Calculated properties

Compound & Space group & System & Functional & Remark & Result & lab value \\
\hline
ordered Sc$_{0.75}$Al$_{0.25}$N & R$\bar{3}$m & (11$\bar{2}$0) face, 7.8 Å thick & DFT-PBEsol & doubtful: the gap is so narrow that the bands may be crossed or inverted & calculated band gap 0.1 eV & - \\
InCu$_3$O$_2$ & R$\bar{3}$m & - & DFT-PBE & doubtful: it includes the strain energy of another functional's geometry & ΔH$_f$ -0.4 eV per atom & - \\
Fe (iron) & Fm$\bar{3}$m & - & EAM (force field) & - & atomic volume 12 A^3/atom & volume 11.58 Å³/atom (diffraction) \\
LiBiO$_3$ (lithium bismuthate) & R$\bar{3}$c & - & DFT (LDA) & - & calculated E$_g$ (direct) 0.438 eV & LiBiO3 (Pccn): optical gap 1.8 eV (diffuse reflectance) \\